compound, space group, case, theory, remark, result, expt.
rock-salt lead(II) selenide, Fm-3m, at a pressure of 6 GPa, r2SCAN meta-GGA, -, lattice parameter along the a axis 5.987 Å; D_calc 8.856 g/cm³; average nearest-neighbour interatomic distance 2.994 Å; shortest bond length from Pb to its first coordination sphere 2.994 Å; longest Pb bond length in the first coordination shell 2.994 Å; volume strain εV -9.012 %, "PbSe (Fm-3m) at ambient pressure: density = 8.1 g/cm³ (300 K); PbSe (rock salt, Fm-3m) at ambient pressure: a = 6.14 Å (298 K)"
hexagonal close-packed magnesium metal, -, at a pressure of 0.5 GPa, PET-OMAD-S (machine-learned potential), without LO-TO splitting, top zone-centre optical mode 257 cm^-1, "Mg (hcp, P63/mmc) at ambient pressure: highest zone-centre phonon = 7.23 THz, or 241 cm⁻¹ (290 K, Γ3+ mode, from force-constant fit to measured phonon data)"
NbHfN2, P-6m2, -, DFT (PBE), -, "near-Fermi-level density of states (DOS, window half-width ≈ 0.2 eV) 0.338 states/eV per atom; average band velocity magnitude at EF 4.668 10⁵ m/s", -
C15 ZrZn2, Fd-3m, "-3% uniaxial strain along [001], other dimensions held", DFT (PBEsol), -, ρph(300 K) in the ab plane 63.88 μΩ cm; phonon-limited resistivity along the c axis at 300 K 64.18 μΩ cm; mean free path of electrons at 300 K 1.792 nm, -
hexagonal diamond silicon, P63/mmc, "[1-100], [11-20] shear strain component = +1.5%", RPBE, without LO-TO splitting, top zone-centre optical mode 496 cm^-1, "unstrained Si (4-layer polytype, P63/mmc): highest zone-centre phonon = 516 cm⁻¹ (powder, Raman at room temperature)"
HfGeO4, I41md, -, DFT (PBEsol), -, aggregate compressional wave velocity VP 6.678 km s⁻¹; polycrystalline transverse sound velocity 3.596 km s⁻¹; Debye temperature from elastic constants 538.2 K, -
TiHfCAs, P4/mmm, -, r2SCAN meta-GGA, -, frequency of the lowest Γ-point optical mode (negative values denote imaginary frequencies) -175.2 cm^-1, -
AlBP2, P3m1, -, DFT (PBEsol), -, cell volume per atom 16 A^3/atom, -
2H-silver gallium oxide, -, -, optB88-vdW, -, calculated smallest direct gap 1.933 eV, "AgGaO2 (β, cristobalite structure, Pna21): band gap = 2.18 eV"
zinc-blende boron phosphide, F-43m, [111] axis strained uniaxially by -2.4%, PET-OMat-S (machine-learned potential), -, energy difference ΔE with respect to the unstrained lattice 8.309 meV per atom; uniaxial tensile stress (negative in compression) -9.439 GPa, -
B2PSb, P-4m2, at a pressure of 2 GPa, PBEsol0, -, calculated smallest direct gap 1.974 eV, -
Ag, Fm-3m, at 10 GPa, DFT-LDA, -, calculated band gap 0.0 eV, "Ag (Fm-3m) at ambient pressure: band gap = 0 eV (a metal, no gap)"
AlInN2, P3m1, -, DFT (PBEsol), -, lattice parameter along the a axis 3.304 Å; c 5.442 Å; D_calc 5.481 g/cm³; average nearest-neighbour interatomic distance 1.953 Å, -
hexagonal close-packed yttrium, -, -, DFT (PBEsol), -, frequency of the lowest Γ-point optical mode (negative values denote imaginary frequencies) 87.91 cm^-1; phonon-limited resistivity along the c axis at 300 K 31.52 μΩ cm; λ 0.659; mean free path of electrons at 300 K 2.229 nm, "resistivity = 35.5 μΩ cm (α, single crystal, along c, 298 K), electron–phonon coupling constant = 0.3 (α)"
AlGaBP3, P3m1, -, HSE06@PBE, -, calculated smallest direct gap 1.921 eV, -
c-boron arsenide, -, +1.6% isotropic strain within the (111) plane, PET-OMat-S (machine-learned potential), -, cell volume per atom 14 A^3/atom, unstrained BAs (F-43m): volume = 13.63 Å³/atom (diffraction)